Crystal & Space group & Case & Method & Cell volume per atom [A^3/atom] & lab value \\
\hline
orthorhombic RbGd$_{2}$AgS$_{4}$ & Cmcm, No. 63 & - & r²SCAN+rVV10 & 24.8 & - \\
orthorhombic NaAlH$_{4}$ & Cmc2$_{1}$, No. 36 & non-spin-polarized & r²SCAN & 10.2 & NaAlH4 (I41/a): volume 11.92 Å³/atom (diffraction) \\
monoclinic Li$_{3}$Cu$_{2}$FeO$_{6}$ & C2/m, No. 12 & - & r²SCAN+U & 8.8 & - \\
B1 Dy1 Ir2 & P6_222, hexagonal & - & GGA-PBE & 15.8 & - \\